First-principles data

Calculations on Sr2BN2F (Pnma) (at 600 K) with DFT (r2SCAN) yield a lattice thermal conductivity (a) of 1.4 W/(m K), a lattice thermal conductivity (b) of 2.0 W/(m K) and a lattice thermal conductivity (c) of 1.1 W/(m K). Calculations on ZnScAlS4 (Imma) (at 600 K) with DFT (r2SCAN) yield a lattice thermal conductivity (a) of 3.7 W/(m K), a lattice thermal conductivity (b) of 3.8 W/(m K) and a lattice thermal conductivity (c) of 3.7 W/(m K). Calculations on rhombohedral Ba₇Pd(BO₃)₆ (R-3) (at 600 K) with DFT (r2SCAN) yield a lattice thermal conductivity (a) of 0.87 W/(m K), a lattice thermal conductivity (b) of 0.87 W/(m K) and a lattice thermal conductivity (c) of 0.97 W/(m K). With r2SCAN+rVV10, we obtain for rhombohedral CdGaSbS (R3m) (at 300 K) a lattice thermal conductivity (a) of 13 W/(m K), a lattice thermal conductivity (b) of 13 W/(m K) and a lattice thermal conductivity (c) of 11 W/(m K). Measurements on SnSe (Pnma) find a thermal conductivity of 0.99 W/(m K) (polycrystal, 295 K, less the electrons' part, laser flash) and a thermal conductivity of 1.7 W/(m K) (along c, 300 K, PPMS thermal transport option and laser flash). Calculations on tetragonal SnSe (I4/m) (at 300 K) with r2SCAN+rVV10 yield a lattice thermal conductivity (a) of 0.60 W/(m K), a lattice thermal conductivity (b) of 0.60 W/(m K) and a lattice thermal conductivity (c) of 2.5 W/(m K). Calculations on Ba2SrAl2As4 (C2/m) (at 300 K) with r2SCAN+rVV10 yield a lattice thermal conductivity (a) of 2.0 W/(m K), a lattice thermal conductivity (b) of 4.0 W/(m K) and a lattice thermal conductivity (c) of 1.8 W/(m K). Calculations on orthorhombic SrCaZnP₂ (Cmc2₁) (at 300 K) with DFT (r2SCAN) yield a lattice thermal conductivity (a) of 4.1 W/(m K), a lattice thermal conductivity (b) of 1.1 W/(m K) and a lattice thermal conductivity (c) of 2.0 W/(m K). Calculations on rhombohedral AuOF (R-3) (at 600 K) with DFT (r2SCAN) yield a lattice thermal conductivity (a) of 1.3 W/(m K), a lattice thermal conductivity (b) of 1.3 W/(m K) and a lattice thermal conductivity (c) of 1.1 W/(m K).